DFT results

| Compound | Symmetry | Case | Method | Result | measured |
|---|---|---|---|---|---|
| aluminum nitride | - | - | WC | conduction-band effective mass 0.29 m₀ | - |
| CdHgSeTe | P3m1, #156 | - | DFT-PBEsol | length of lattice vector a 4.467 Å; cell length c 7.307 Å; density 6.831 g/cm³; mean nearest-neighbour distance 2.690 Å | - |
| cubic Ba₂BiTaO₆ | Fm-3m, #225 | -1% strain applied along the [001] axis | PET-OMat-S (machine-learned potential) | strain energy 1.155 meV atom⁻¹; uniaxial stress (+ tensile, − compressive) -2.308 GPa | - |
| TaRuCo₂ | P4/mmm, #123 | sheared by +1.8% between the [110] and [001] axes | DFT-PBEsol | density of states within about 0.2 eV of the Fermi energy 1.072 states/eV per atom; mean magnitude of the group velocity on the Fermi surface 3.127 10⁵ m/s | - |
| KAgBr₂ | P-3m1, #164 | - | PET-OMAD-S (machine-learned potential) | ΔHf -1.07 eV per atom | - |
| K2NiF4-type Ba₂ZrO₄ | - | - | rigid-ion Morse (force field) | atomic volume 17.0 Å³/atom | volume = 17.16 Å³/atom (diffraction) |
| TiAgAl₂ | R3m, #160 | - | PET-OMat-S (machine-learned potential) | bulk modulus B0 92 GPa | - |
| wurtzite AlSb | P63mc | -2.25% biaxial strain in the (10-10) plane | PET-MAD-S 1.6+D3(BJ) (machine-learned potential) | strain energy 9.783 meV atom⁻¹; average in-plane normal stress (+ tensile, − compressive) -2.486 GPa | - |
| 4H-silicon carbide | - | +2% biaxial strain in (0001), no Poisson relaxation | WC | hole eff. mass (directional harmonic avg.) 0.506 m₀ | unstrained SiC (4H, P63mc): hole mass = 1 m_e (density-of-states) |
| Pt₂RuNiSi₄ | Pm, #6 | pressure: 12 GPa | DFT-PBE | density of states within about 0.2 eV of the Fermi energy 0.321 states/eV per atom | - |
| Mg₂Cd₄ZnHgTe₈ | Imm2, #44 | - | DFT-PBE | distance from tellurium to the furthest atom in its first coordination sphere 2.877 Å | - |
| hafnium silicate | P2, #3 | -2.25% strain applied along the [010] axis | PET-OMAD-S (machine-learned potential) | atomic volume 18.5 Å³/atom | unstrained HfSiO4 (I41/amd): volume = 10.73 Å³/atom (diffraction) |
| Ti₅C₂N₃ | R-3m, #166 | -2% (0001) biaxial strain | GFN1-xTB (tight binding) | atomic volume 9.2 Å³/atom | - |
| Fe₅Ag₅C₂ | F-43m, #216 | - | DFT-PBE | atomic volume 13.3 Å³/atom | - |
| TiRuIrAl | P4mm, #99 | +2% strain applied along the [110] axis | DFT-PBE | strain energy 5.171 meV atom⁻¹; uniaxial stress (+ tensile, − compressive) 5.854 GPa | - |
| Ta₄GeC₃ | P-43m, #215 | - | WC | density of states within about 0.2 eV of the Fermi energy 0.369 states/eV per atom | - |